Calculated properties

hybrid DFT (HSE06) run on LaPdCuZn [No. 160], -1.2% (11-20) biaxial strain finished: V/N = 20.2 A^3/atom
hybrid DFT (HSE06) run on MgAg2SnSe4 [No. 121], +1% (100) biaxial strain finished: V/N = 27.8 A^3/atom
DFT-PBEsol run on PbSi8C [No. 160] finished: V/N = 19.5 A^3/atom
PET-MAD-S 1.6 (machine-learned potential) run on Mg2NiN2 [C2/m], -1.5% biaxial strain in the (001) plane finished: V/N = 11.6 A^3/atom
DFT (r2SCAN) run on Ba2SrCaTe4 [I4/mmm] finished: V/N = 40.0 A^3/atom
HISS run on Ta5V [No. 123] finished: V/N = 17.3 A^3/atom
MS-B86bl run on KMgCuSe2 [No. 13] finished: V/N = 28.2 A^3/atom
HSE06+D3(BJ) run on hafnium(IV) telluride (HfTe2) [No. 186], at a pressure of 6 GPa finished: V/N = 25.2 A^3/atom
hybrid DFT (HSE06) run on B3PAsSb [No. 156], at a pressure of 8 GPa finished: V/N = 13.6 A^3/atom
PET-MAD-S 1.6 (machine-learned potential) run on GaB4P4Sb [No. 44] finished: V/N = 14.3 A^3/atom
r2SCAN+rVV10 run on La5Ag [No. 123], +1% (110) biaxial strain finished: V/N = 32.8 A^3/atom
DFT (r2SCAN) run on titanium(IV) carbide (TiC) [No. 139] finished: V/N = 10.1 A^3/atom [experimental value: TiC (Fm-3m): volume = 10.13 Å³/atom (diffraction)]